## TaIr5 (Cmmm), -0.75% biaxial strain in the (001) plane
SevenNet-0 (machine-learned potential) results
mean atomic volume: 15.0 Å³/atom

## monoclinic SnHgLi2SeTe3 (Cm)
PET-OMat-S (machine-learned potential) results
remark: without LO-TO splitting
highest Γ-point phonon frequency: 340 cm-1

## monoclinic AlPt2Co2 (C2/m)
DFT-PBEsol results
DOS near E_F (about ±0.2 eV): 0.930 states/eV per atom
spin polarisation near the Fermi level: -50.70 %
G_VRH: 76.35 GPa
Young's modulus (Voigt–Reuss–Hill average): 205.4 GPa
maximum spin magnetic moment on a single atom: 1.544 Bohr magnetons
Poisson's ratio (Voigt–Reuss–Hill average): 0.345

## orthorhombic MgWO4 (magnesium tungsten oxide) (Cmcm)
PET-OMAD-S (machine-learned potential) results
bulk modulus B_0: 57 GPa
expt.: MgWO4 (wolframite, P2/c): bulk modulus 160 GPa (powder, high-pressure x-ray diffraction)

## NbIn3 (Fmmm)
DFT-r2SCAN results
mean atomic volume: 20.8 Å³/atom

## hexagonal SnV4N2O (P-6m2), on the lattice of Ti4SnN2O
r2SCAN+rVV10 results
DOS near E_F (about ±0.2 eV): 0.958 states/eV per atom

## tetragonal Au4Mn (I4/m)
AM05 results
net magnetization: 0.83 Bohr magnetons per atom
expt.: saturation moment per atom 0.83 μB (Ni4Mo type, 0 K, ordered state)

## orthorhombic TiAg2SeTe2 (Cmc21)
DFT-PBEsol results
mean atomic volume: 27.7 Å³/atom